Computed values

formula & symmetry & case & expt. & functional & result \\
\hline
Al2AsSb & I-42d & - & - & PET-MAD-S 1.6 (machine-learned potential) & lowest Γ-point phonon frequency excluding acoustic modes (imaginary reported as negative) 78.09 cm^-1; average κ_L at 300 K 31.20 W m⁻¹ K⁻¹; κ_L (⊥ c, 300 K) 31.89 W m⁻¹ K⁻¹; c-axis phonon thermal conductivity κ_ph at T = 300 K 29.81 W m⁻¹ K⁻¹; orientation-averaged phonon thermal conductivity at 300 K for isotopically pure material 31.72 W m⁻¹ K⁻¹ \\
Sc2HfO4 & Cmmm, no. 65 & - & - & DFT-PBEsol & lowest Γ-point phonon frequency excluding acoustic modes (imaginary reported as negative) 122.9 cm^-1 \\
Ga4In2PSb5 & P3m1 & -2.4% biaxial strain in the (11-20) plane & - & DFT-r2SCAN & lowest Γ-point phonon frequency excluding acoustic modes (imaginary reported as negative) 24.44 cm^-1 \\
Ru2Cu2Zn3Cd & Fmmm, no. 69 & - & - & DFT-HSE06 & lowest Γ-point phonon frequency excluding acoustic modes (imaginary reported as negative) 58.92 cm^-1 \\
ordered Mo0.25W0.75 & Immm, no. 71 & +2% biaxial strain in the (010) plane, other dimensions held & - & EAM (force field) & lowest Γ-point phonon frequency excluding acoustic modes (imaginary reported as negative) 126.0 cm^-1 \\
CoNbVO6 & P1, no. 1 & - & - & SevenNet-l3i5 (machine-learned potential) & lowest Γ-point phonon frequency excluding acoustic modes (imaginary reported as negative) 70.43 cm^-1 \\
chalcopyrite MgGeP2 & - & +2.4% uniaxial strain along [001], other dimensions held & - & DFT-r2SCAN & lowest Γ-point phonon frequency excluding acoustic modes (imaginary reported as negative) 117.2 cm^-1; average ε_∞ 8.486; zero-frequency electronic refractive index (directional average) 2.913 \\
Ca4GeSe5 & I4, no. 79 & - & - & DFT-HSE06 & lowest Γ-point phonon frequency excluding acoustic modes (imaginary reported as negative) 54.92 cm^-1 \\
ordered Rb0.5Li0.5Br & Immm, no. 71 & +1.5% uniaxial strain along [100], other dimensions held & - & DFT-PBEsol & lowest Γ-point phonon frequency excluding acoustic modes (imaginary reported as negative) 21.67 cm^-1; average ε_∞ 2.793; zero-frequency electronic refractive index (directional average) 1.671 \\
Mg2LaCu2 & I4/mmm, no. 139 & - & - & DFT-PBEsol & lowest Γ-point phonon frequency excluding acoustic modes (imaginary reported as negative) 101.2 cm^-1; ab-plane electron-phonon resistivity at 300 K 16.51 μΩ-cm; phonon contribution to the c-axis resistivity at 300 K 16.66 μΩ-cm; λ_e-ph 0.402; mean free path of electrons at 300 K 6.660 nm \\
Ta3Ni2 & I4/mmm & - & - & HISS & lowest Γ-point phonon frequency excluding acoustic modes (imaginary reported as negative) 114.4 cm^-1 \\
TaIr5 & C2/m, no. 12 & on the lattice of TaPt5 & - & DFT-PBEsol & lowest Γ-point phonon frequency excluding acoustic modes (imaginary reported as negative) 93.98 cm^-1 \\
YAP (YAlO3) & - & +2.4% uniaxial strain along [100] & unstrained YAlO3 (orthorhombic distorted perovskite (Pbnm), Pnma): electronic permittivity 3.7 (single crystal, along c, 300 K, spectroscopic ellipsometry); unstrained YAlO3 (orthorhombic, Pnma): refractive index 1.938 (single crystal, at 589 nm, birefringent) & DFT-r2SCAN & lowest Γ-point phonon frequency excluding acoustic modes (imaginary reported as negative) 131.4 cm^-1; average ε_∞ 3.830; zero-frequency electronic refractive index (directional average) 1.957 \\
HfCuSn & P63mc & - & - & PET-OMat-S (machine-learned potential) & lowest Γ-point phonon frequency excluding acoustic modes (imaginary reported as negative) 93.18 cm^-1 \\
CuAu-ordered CuInS2 & P-4m2 & +1% biaxial strain in the (001) plane & - & BEEF-vdW & lowest Γ-point phonon frequency excluding acoustic modes (imaginary reported as negative) 65.76 cm^-1 \\
ZrV3CN3 & Amm2, no. 38 & - & - & PET-OMAD-S (machine-learned potential) & lowest Γ-point phonon frequency excluding acoustic modes (imaginary reported as negative) -81.55 cm^-1 \\